Rb2HfOF4 [C2/m] by r2SCAN+rVV10 => V/N 17.2 Å3/atom
C15 Fe2Hf by r²SCAN => maximum local moment m_max 2.46 μB, spontaneous magnetization 0.99 T, magnitude of the spin polarisation of the Fermi-level density of states 5 %, energetic preference for ferromagnetism over the lowest-lying alternative ordering 116 meV per magnetic atom [measured: net moment 1.12 μB/atom (at 4.2 K)]
KPO2F2 [Pnma] by PBE0 => theoretical VBM–CBM gap 7.97 eV
intermetallic BaCaSn [P4/nmm] by r²SCAN => theoretical VBM–CBM gap 0.45 eV
rock-salt NaBr [Fm-3m] by r2SCAN0 => V/N 26.2 Å3/atom [measured: volume 26.65 Å³/atom (305 K, diffraction)]
fluorite PaO2 by r²SCAN => V/N 13.4 Å3/atom [measured: volume 14.00 Å³/atom (diffraction)]
lithium strontium palladium hydride LiSr2PdH6 [Fm-3m] by r²SCAN => V/N 11.4 Å3/atom
lithium zinc gallium phosphide LiZnGaP2 [P-4m2] by r2SCAN+rVV10 => theoretical VBM–CBM gap 1.29 eV
VMo9 [P4/m] by r²SCAN => magnetic moment per atom 0.00 μB/atom
sodium zinc antimonide NaZnSb [P63/mmc] by HSEsol => E_f -0.37 eV/atom
PdClF [Pmn21] by r²SCAN => E_f -0.97 eV/atom
Hg2P2Se6 [C2/c] by r2SCAN+rVV10 => magnetic moment per atom 0.00 μB/atom